Within HSE, HfZn3Ga3 (space group R-3m) (-0.5% (0001) biaxial strain) is found to have a volume of 18.1 Å³ per atom.
Within GGA-PBEsol, RuPt3Ni4Ge4 (space group P3m1) is found to have a volume of 13.5 Å³ per atom.
Within r²SCAN, Cd4MgS3Te2 (space group Cm) is found to have a volume of 28.6 Å³ per atom.
Within HISS, Ca3Ag2Ga (space group P4/mmm) (-2% biaxial strain in the (100) plane) is found to have a volume of 25.5 Å³ per atom.
Within r²SCAN, Rb4Al5In (space group Imm2) (+1% (001) biaxial strain) is found to have a volume of 33.9 Å³ per atom.
Experimentally, RbPaF6 (Cmme) at ambient pressure has a volume of 17.73 Å³/atom (diffraction). RbPaF6 (space group Cmme) (pressure: 7.5 GPa) was studied in r2SCAN+D3(BJ), where its volume equals 14.7 Å³ per atom.
Ba2PtCoSb2 (space group P-6m2) was studied in MACE-MPA-0 (machine-learned potential), where its volume equals 29.8 Å³ per atom.
TaNbN2 (space group P-3m1) (+1.5% (11-20) biaxial strain) was studied in optB88-vdW, where its volume equals 11.2 Å³ per atom.